Computed values

Q: What does r²SCAN give for the (001) surface of Sc6MnGa5 in Immm (6.9 Å film)?
A: The surface formation energy is 1.3 J/m².

Q: What does HSE give for Mo2Mn2VCo in C2/m, #12?
A: The Debye temperature from elastic constants is 484.1 K.

Task: estimate the r²SCAN result for ordered AgAlSe0.5S1.5 in C2, #5.
Answer: Debye temperature from elastic constants 257.7 K

Q: What does HSE give for La4Ti3O12 in R-3?
A: The theoretical width of the largest electronic gap close to EF is 4.580 eV and the theoretical energy gap between occupied and unoccupied states is 4.580 eV.
Experiment gives La4Ti3O12 (R-3) a band gap of 3.95 eV (powder, diffuse reflectance onset).

Task: estimate the PET-MAD-S 1.6 (machine-learned potential) result for Pd4AuSnAs2 in Immm.
Answer: G_VRH 25.14 GPa, Hill-averaged Young's modulus 70.51 GPa, maximum zone-centre phonon frequency ω_max of the modelled cell 202.1 cm-1, isotropic Poisson ratio (VRH) 0.403, longitudinal sound speed in the polycrystalline material 3.792 km/s and aggregate shear-wave velocity VS 1.532 km/s

Task: estimate the r²SCAN result for the Ti2FeIn(110) surface in P4/mmm, #123 (t_film = 4.1 Å).
Answer: E_vac − EF 4.4 eV

Q: What does r²SCAN+D3(BJ) give for a neutral Mg vacancy in SrMg2WN4 in Pmn21 (32-atom cell, from the pure elements)?
A: The ΔEf is 6.5 eV.

Q: What does r²SCAN+rVV10 give for W substituting for Hf in HfTe5 in Cmcm (1 in 6) (remark: doubtful: the moment doesn't fit the electron count, so bands are partly filled on this k-mesh)?
A: The net spin magnetic moment per cell is 1.236 Bohr magnetons and the largest local spin magnetic moment μ_spin is 0.826 Bohr magnetons.